DFT results

| Compound | Symmetry | Theory | Remark | V/N [Å^3/atom] | lab value |
|---|---|---|---|---|---|
| Hf2Ir6B | Fm-3m | HSE | - | 14.3 | - |
| MnP-type NiSi | Pnma | GGA-PBEsol | - | 11.8 | volume = 12.15 Å³/atom (diffraction) |
| Ba$_{2}$Li$_{3}$N$_{4}$Nb | C2/c, monoclinic | PET-OMAD-S (machine-learned potential) | - | 15.1 | - |
| Al$_{3}$GaHf$_{8}$S$_{2}$ | P1, triclinic | PET-OMAD-S (machine-learned potential) | doubtful: it relaxed to a cell whose proportions differ from the given one's by over 8% | 18.7 | - |
| CsRbNb2N4 | F-43m | PET-OMAD-S (machine-learned potential) | - | 21.8 | - |
| Cl$_{6}$CsHgIn | P312, trigonal | HSE | - | 35.0 | - |
| Al$_{2}$Ni$_{3}$Pt$_{3}$ | Fmmm, orthorhombic | GGA-PBEsol | - | 12.8 | - |
| Hg$_{2}$MgTe$_{4}$Zn | P$\bar{4}$m2, tetragonal | GGA-PBEsol | - | 32.4 | - |
| Np$_{4}$O$_{3}$S | Pm$\bar{3}$m, cubic | r²SCAN | doubtful | 17.1 | - |
| AgS$_{2}$Tl | C2/m, monoclinic | HSE | doubtful: this method may have relaxed the cell to another structure than the given one | 21.3 | - |
| chalcopyrite As$_{2}$MgSn | I$\bar{4}$2d, tetragonal | HSE12 | - | 27.3 | - |
| PtRh$_{2}$Ru | I4/mmm, tetragonal | GGA-PBEsol | - | 13.8 | - |
| SnSeTe | Pnma | PET-MAD-S 1.6 (machine-learned potential) | - | 34.6 | - |
| HgS$_{2}$Zn | Pna2$_{1}$, orthorhombic | PET-OMAD-S (machine-learned potential) | - | 22.0 | - |
| S$_{8}$Se$_{2}$TaW$_{4}$ | Cm, monoclinic | rVV10 | - | 19.4 | - |
| Se$_{2}$Y$_{3}$ | R$\bar{3}$c, rhombohedral | r²SCAN | - | 27.3 | - |
| La$_{4}$Po$_{3}$Te | Pm$\bar{3}$m, cubic | GGA-PBEsol | - | 34.4 | - |
| GeTiV | Pnma, orthorhombic | GGA-PBEsol | - | 14.6 | - |
| Bi$_{4}$Hf$_{5}$ | I4/m, tetragonal | GGA-PBEsol | - | 25.1 | - |
| BeZn2Te3 | P3m1 | GGA-PBEsol | - | 26.0 | - |
| LaO$_{6}$OsRb$_{2}$ | Fm$\bar{3}$m, cubic | r²SCAN | - | 15.7 | - |
| C$_{4}$GeN$_{8}$Si | P$\bar{4}$3m, cubic | HSE | - | 21.9 | - |
| OZn$_{2}$Zr$_{3}$ | P4$_{1}$32, cubic | GGA-PBEsol | - | 15.7 | - |
| Ba$_{2}$Bi$_{2}$Mg | Ibam, orthorhombic | r²SCAN | - | 39.8 | - |
| InIr$_{2}$Sc$_{4}$ | C2/m, monoclinic | GGA-PBEsol | - | 19.4 | - |
| Ti2S3Se | Pm | r2SCAN+D3(BJ) | - | 19.8 | - |
| tetragonal Ru$_{2}$Si$_{3}$ | P$\bar{4}$c2, tetragonal | GGA-PBEsol | - | 13.7 | volume = 13.47 Å³/atom (diffraction) |
| Sr3PbO4 | Pm-3m | SevenNet-0 (machine-learned potential) | - | 17.8 | - |
| B$_{2}$CCo$_{9}$Sn$_{3}$ | P$\bar{3}$m1, trigonal | GGA-PBEsol | - | 11.1 | - |
| Cu$_{2}$V$_{3}$ | I4/mmm, tetragonal | GGA-PBEsol | - | 12.3 | - |
| HfNi$_{3}$Zr | Cmc2$_{1}$, orthorhombic | GGA-PBEsol | - | 14.7 | - |
| Zn2In3 | P4/mbm | r²SCAN | - | 21.8 | - |